First-principles data

AlGa3N4 in Amm2, orthorhombic
functional: r²SCAN+D3(BJ)
calculated band gap: 2.85 eV
observed: AlGa3N4 (alloy, P63mc): band gap = 3.95 eV (film, 106 nm, 300 K, spectroscopic ellipsometry)

sodium bismuthate in R-3c, rhombohedral
functional: SevenNet-l3i5+D3(BJ) (machine-learned potential)
shear modulus (Hill average): 38.99 GPa
Young's modulus (Hill average): 103.9 GPa
elastic constant C11: 190.8 GPa
elastic constant C12: 86.50 GPa
elastic constant C13: 64.74 GPa
elastic constant C33: 134.6 GPa

CdHgSSe in P3m1, trigonal
functional: PET-OMAD-S+D3(BJ) (machine-learned potential)
volume: 25.9 Å³/atom

alpha-tungsten trioxide in P4/nmm, tetragonal, neutral O vacancy (next to 1 W), 32-atom cell
functional: PBEsol
calculated widest gap near the Fermi level: 0.567 eV
calculated gap between filled and empty levels: 0.000 eV
observed: WO3 (P21/c): band gap = 2.8 eV (n-type)